DFT results

crystal & symmetry & method & result & observed \\
\hline
CsCl-type LuPd & Pm-3m & HSEsol & lattice constant a 3.404 Å & a = 3.415 Å (CsCl type) \\
FeB-type TiSi & Pnma & HSE06 & lattice constant a 6.441 Å; lattice constant b 3.631 Å; lattice constant c 4.971 Å & a = 6.55, b = 3.64, c = 4.99 Å (published cell of synthetic TiSi, on the paper's own axes) \\
Na2MnGe2Se6 & #140 & GGA-PBEsol & lattice constant a 7.719 Å; lattice constant c 18.720 Å & a = 7.772, c = 19.077 Å (153 K, diffraction) \\
ferruccite (sodium fluoroborate) & - & revPBE+D3 & lattice constant a 6.926 Å; lattice constant b 6.352 Å; lattice constant c 6.938 Å & a = 6.842, b = 6.272, c = 6.795 Å (293 K, synchrotron powder XRD, on the paper's own axes) \\
Tl3AsS4 fangite & - & AM05 & lattice constant a 9.103 Å; lattice constant b 10.866 Å; lattice constant c 9.171 Å & a = 8.894, b = 10.855, c = 9.079 Å (diffraction, on the paper's own axes) \\
K2Au2SnS4 & P-1 & revPBE+D3 & lattice constant a 7.164 Å; lattice constant b 8.101 Å; lattice constant c 9.113 Å; cell angle α 71.89 degrees; cell angle β 82.02 degrees; cell angle γ 69.34 degrees & - \\
matlockite-type bismuth oxide iodide & - & vdW-DF2 & lattice constant a 4.137 Å; lattice constant c 9.755 Å & a = 4.02, c = 9.16 Å (E0_1 type) \\
lime (CaO) & - & BLYP & lattice constant a 4.870 Å & a = 4.81 Å (powder, X-ray diffraction) \\